First-principles data

At the DFT (PBEsol) level, Ga5N2P2As (Imm2) shows a G_Hill of 59.67 GPa, a Hill-averaged Young's modulus of 151.1 GPa, a Poisson's ratio (Hill) of 0.266, a Vickers hardness (empirical model) of 9.011 GPa and a longitudinal acoustic velocity (polycrystalline average) of 6.031 km s⁻¹.

At the MACE-MPA-0 (machine-learned potential) level, WSi3C4 (Amm2) ((001) biaxial strain, ε = -4.5%) shows a strain energy E_s of 43.17 meV atom⁻¹ and an average in-plane normal stress (+ tensile, − compressive) of -14.28 GPa.

At the SOGGA11 level, Na2CsSbSe3S (Cm) shows a harmonic mean of the directional hole effective masses of 2.066 m₀.

At the DFT (PBEsol) level, Ir3Cu (Cmmm) (uniaxial strain ε = -1.2% along [100]) shows an atomic volume of 13.5 Å3/atom.

Experimentally, IrO2 (P42/mnm) has a volume of 10.68 Å³/atom (diffraction). At the DFT (PBEsol) level, IrO2 (Pa-3) shows an atomic volume of 9.7 Å3/atom.

At the DFT (r2SCAN) level, ordered AgAlTe0.5Se1.5 (C2) shows a calculated band gap of 1.69 eV.

At the HISS level, CrHfN (P4/nmm) (remark: without LO-TO splitting) shows a maximum zone-center phonon frequency (no LO-TO splitting) of 599 cm-1.

At the HSEsol level, ordered Fe4CoSn0.5Si0.5 (I4/mmm) shows a magnetic moment of 2.19 μB per atom.

According to DFT-LDA, Sr2AgAuO4 (C2/m) (remark: doubtful) has a harmonic mean of the directional hole effective masses of 1.464 m₀.

According to PET-MAD-S 1.6 (machine-learned potential), Si7C (Pmm2) has an atomic volume of 17.2 Å3/atom.

At the DFT (r2SCAN) level, CdAs2PbO6 (R3) shows a lowest zone-centre optic mode frequency (negative when imaginary) of 57.57 cm-1.

According to DFT (PBEsol), HfPdAgGa (F-43m) has a lowest zone-centre optic mode frequency (negative when imaginary) of 105.5 cm-1.

According to DFT (PBEsol), γ′-Co3Ti (remark: without LO-TO splitting) has a maximum zone-center phonon frequency (no LO-TO splitting) of 284 cm-1.

At the DFT (r2SCAN) level, SbTe5 (P2/m) ((001) biaxial strain, ε = +3%) shows a lowest zone-centre optic mode frequency (negative when imaginary) of -60.54 cm-1.

According to DFT (PBEsol), ScBi2O4Br (P4/mmm) has a C13 of 35.92 GPa, a C33 of 88.71 GPa, a C44 of 26.86 GPa, a Poisson's ratio (Hill) of 0.273, a longitudinal acoustic velocity (polycrystalline average) of 4.172 km s⁻¹ and a transverse wave speed c_T in a polycrystalline solid of 2.330 km s⁻¹.

At the EAM (force field) level, Zr2TiAu (P4/mmm) shows a K_0 of 117 GPa.